AlGa₂P₃ (P3m1, No. 156), +2% biaxial strain in the (0001) plane by CHGNet 0.3.0 (machine-learned potential) → V/N 21.2 A^3/atom
CNTiZr (P4/mmm, No. 123), +3% uniaxial strain along [100] by revTPSS → V/N 11.5 A^3/atom
F₆K₂MnNa (I4/mmm, No. 139), -2.4% biaxial strain in the (001) plane by PBE → V/N 14.7 A^3/atom
LaTaO2S2 (R-3m) by PBEsol → V/N 17.1 A^3/atom
CdAl11 (Amm2) by RPBE → V/N 17.2 A^3/atom
Mg4SSeTe2 (Pm), at 1.5 GPa by PBE → V/N 28.3 A^3/atom
FeMn (P4/mmm, No. 123), +1.6% uniaxial strain along [001] by r²SCAN (remark: doubtful) → V/N 10.2 A^3/atom
Al₄AsNP₂ (Pmm2, No. 25), at 1.5 GPa by GFN1-xTB (tight binding) → V/N 18.5 A^3/atom
Mg₂Se₃TeZn₂ (Fmm2, No. 42), -1.5% biaxial strain in the (001) plane by PBE → V/N 26.5 A^3/atom
MnTe (P63/mmc) by PBEsol → V/N 21.5 A^3/atom [experiment: volume 25.25 Å³/atom (diffraction)]
BaSrRu2O6 (Amm2), +0.75% biaxial strain in the (100) plane by MACE-MPA-0 (machine-learned potential) → V/N 13.3 A^3/atom
cuprite (copper(I) oxide), +1.6% biaxial strain in the (001) plane by rigid-ion Morse (force field) → V/N 12.9 A^3/atom [experiment: unstrained Cu2O (Pn-3m): volume 12.96 Å³/atom (diffraction)]
alpha-aluminium fluoride by optB88-vdW → V/N 10.5 A^3/atom [experiment: volume 10.92 Å³/atom (diffraction)]
Fe₂PtRu (P4/mmm, No. 123) by PBEsol → V/N 12.8 A^3/atom
AsGa₂P (P3m1, No. 156), P3m1 order with 17% unlike pairs by PET-MAD-S 1.6 (machine-learned potential) → V/N 21.5 A^3/atom
Cl₆Li₂NaRb (Pmm2, No. 25), at 1.5 GPa by PBEsol → V/N 21.8 A^3/atom
In3Ga2P3As2 (Imm2), -0.75% biaxial strain in the (010) plane by LDA → V/N 23.3 A^3/atom
AlIn₄N₆Sc (P3m1, No. 156), at 15 GPa by PBEsol → V/N 13.2 A^3/atom
Na₂O₆Si₂Zn (Fdd2, No. 43), +0.75% uniaxial strain along [010] by PET-OMat-S+D3(BJ) (machine-learned potential) → V/N 12.9 A^3/atom [experiment: unstrained Na2O6Si2Zn (Fdd2): volume 12.87 Å³/atom (diffraction)]
ferric bromide (FeBr₃) (R-3, No. 148) by rev-vdW-DF2 (remark: not the ground state) → V/N 27.0 A^3/atom
CsI (Fm-3m) by PET-MAD-S 1.6 (machine-learned potential) → V/N 58.6 A^3/atom [experiment: CsI (Pm-3m): volume 47.62 Å³/atom (diffraction)]
PdTi₂Zn (P4/mmm, No. 123), +1% biaxial strain in the (001) plane by MACE-MPA-0 (machine-learned potential) → V/N 15.9 A^3/atom
CNbSiTa (R3m, No. 160) by MACE-MPA-0 (machine-learned potential) → V/N 14.3 A^3/atom
GaInP₂ (Pmn2₁, No. 31) by GFN1-xTB (tight binding) → V/N 24.0 A^3/atom
HfNbO₈Zr₂ (C222, No. 21) by PBEsol → V/N 13.8 A^3/atom
Au₃INRb (P3m1, No. 156) by PBE (remark: doubtful: it relaxed to a cell whose proportions differ from the given one's by over 8%) → V/N 32.1 A^3/atom
GeSiO4 (C2221), +1% biaxial strain in the (001) plane by PBEsol → V/N 14.8 A^3/atom
Si₄VW (P4/mmm, No. 123) by r2SCAN+rVV10 → V/N 12.9 A^3/atom
alpha-cristobalite SiO2 (P41212), +2% uniaxial strain along [001] by LDA → V/N 12.9 A^3/atom [experiment: unstrained SiO2 (P41212): volume 14.36 Å³/atom (301 K, diffraction)]
B2 ruthenium monosilicide by PBE → V/N 12.6 A^3/atom
BaO₆PbTi₂ (Amm2, No. 38) by PBE → V/N 13.3 A^3/atom
In2Al2GaN5 (C2) by PBE → V/N 12.9 A^3/atom